{"compound": "BiSI", "space_group": "P-3m1", "method": "rev-vdW-DF2", "atomic volume [A^3/atom]": 32.6, "experimental value": "BiSI (Pnma): volume = 29.62 Å³/atom (diffraction)"}
{"compound": "Mg12Zn7Al2", "space_group": "P3", "system": "(0001) surface", "method": "r2SCAN", "surface energy σ [J/m²]": 0.56}
{"compound": "Rb2MgAu9", "space_group": "Pmm2", "method": "r2SCAN", "heat of formation [eV atom⁻¹]": -0.26}
{"compound": "AgAuV2O6", "space_group": "Cmcm", "method": "r2SCAN+U", "density [g/cc]": 5.12, "energy above the convex hull of competing phases [meV per atom]": 37}
{"compound": "Fe3AlTe2", "space_group": "P63/mmc", "system": "(0001) surface plane, slab: large", "method": "learned potential, on a structure that it relaxed and DFT didn't", "E_ads(O) from an ML potential on its own relaxed geometry without DFT relaxation [eV]": 1.86}
{"compound": "In2Ge2O7", "space_group": "C2/m", "system": "without spin polarization", "method": "r2SCAN", "density [g/cc]": 5.66, "atomization energy per atom [eV atom⁻¹]": 4.75}
{"compound": "LiScNbAl", "space_group": "F-43m", "method": "r2SCAN", "atomic volume [A^3/atom]": 17.6}
{"compound": "LiYC3Te2", "space_group": "P21/m", "method": "r2SCAN+rVV10", "density [g/cc]": 4.49, "energy above the convex hull of competing phases [meV per atom]": 36, "atomization energy per atom [eV atom⁻¹]": 5.71, "total density of states (TDOS) at EF [per eV per atom]": 0.02}
{"compound": "MoBe2", "space_group": "Fd-3m", "method": "PBEsol", "ρph(300 K) along the most conductive axis [uOhm cm]": 18.03, "ratio of the largest to the smallest principal resistivity": 1.00, "electron-phonon resistivity at 77 K in the Ziman approximation [uOhm cm]": 1.28, "phonon-limited temperature coefficient of resistivity α (300 K) [% per K]": 0.449, "τ_Drude(300 K) [fs]": 25.7, "plasma frequency (PBEsol) [eV]": 3.25}
{"compound": "Bi12ZnO20", "space_group": "I23", "method": "r2SCAN", "remark": "the magnetic order is undecided", "magnetization M [μB/atom]": 0.05}
{"compound": "Na2Ge2O5", "space_group": "P21/c", "method": "HSEsol", "heat of formation [eV atom⁻¹]": -1.85}
{"compound": "orthorhombic BaGe2", "method": "r2SCAN", "magnetization M [μB/atom]": 0.00}
{"compound": "Gd2Si2O7", "space_group": "P41212", "method": "r2SCAN", "atomic volume [A^3/atom]": 12.6, "experimental value": "Gd2Si2O7 (P-1): volume = 12.29 Å³/atom (diffraction)"}
{"compound": "WTeO6", "space_group": "P-3m1", "method": "r2SCAN+U", "calculated energy band gap [eV]": 1.87}
{"compound": "MgAl2Se4", "space_group": "I-4", "method": "HSE06", "calculated minimum vertical gap between the valence and conduction bands [eV]": 3.78, "calculated fundamental gap including spin–orbit effects [eV]": 3.65}
{"compound": "Ba2AgWO6", "space_group": "I4/m", "method": "r2SCAN+U", "remark": "the magnetic order is undecided", "magnetization M [μB/atom]": 0.07}
{"compound": "In3GaO6", "space_group": "R-3", "system": "point defect Au(i)", "method": "a hydrogen-like model (on r2SCAN's band mass)", "remark": "a hydrogen-like estimate", "donor ionization energy [eV]": 0.02}
{"compound": "Nb7Ir22Zn7", "space_group": "Pmmm", "method": "r2SCAN", "atomic volume [A^3/atom]": 14.6}
{"compound": "BiAsO3", "space_group": "Pna21", "method": "r2SCAN", "density [g/cc]": 6.44, "atomization energy per atom [eV atom⁻¹]": 4.04}
{"compound": "Na2ZnGeO4", "space_group": "Pc", "method": "HSE06", "calculated energy band gap [eV]": 4.55}
{"compound": "GeSi4C5", "space_group": "P63mc", "method": "r2SCAN+rVV10", "atomic volume [A^3/atom]": 10.6}
{"compound": "TaNbSi", "space_group": "Pnma", "method": "r2SCAN", "density [g/cc]": 10.19, "energy above the convex hull of competing phases [meV per atom]": 16, "atomization energy per atom [eV atom⁻¹]": 6.99, "total density of states (TDOS) at EF [per eV per atom]": 0.32}
{"compound": "Ba2V2O7", "space_group": "C2/c", "method": "LAK", "calculated energy band gap [eV]": 3.93, "experimental value": "Ba2V2O7 (P-1): band gap = 3.09 eV (powder, UV-visible absorption edge)"}
{"compound": "Co5Al3Ge2", "space_group": "R-3m", "method": "r2SCAN", "density [g/cc]": 7.49, "energy above the convex hull of competing phases [meV per atom]": 50, "atomization energy per atom [eV atom⁻¹]": 4.53, "total density of states (TDOS) at EF [per eV per atom]": 0.29}
{"compound": "ScNi4As2", "space_group": "P42/mnm", "method": "r2SCAN", "heat of formation [eV atom⁻¹]": -0.61}
{"compound": "GeSbI", "space_group": "R-3m", "system": "(0001) surface plane", "method": "r2SCAN+D4", "surface energy σ [J/m²]": 0.11}
{"compound": "Co2ZnGa4Ge", "space_group": "Pm", "system": "(010) surface plane, without spin polarization", "method": "r2SCAN+rVV10", "surface energy σ [J/m²]": 1.39}
{"compound": "Ta2Mn2Co3NiSb4", "space_group": "C2", "method": "the study of a magnetic slab (r2SCAN)", "calculated band gap of the semiconducting spin channel at the surface [eV]": 0.00}
{"compound": "Tm3AlO6", "space_group": "R-3", "system": "(21-31) surface plane", "method": "r2SCAN", "surface energy σ [J/m²]": 1.45}
{"compound": "LaGaC6", "space_group": "P6/mmm", "system": "(0001) surface plane", "method": "r2SCAN+D4", "vacuum work function [eV]": 3.60}
{"compound": "B3As2P", "space_group": "Cc", "method": "r2SCAN", "atomic volume [A^3/atom]": 13.0}
{"compound": "NaInSnO4", "space_group": "Pmc21", "method": "r2SCAN", "magnetization M [μB/atom]": 0.00}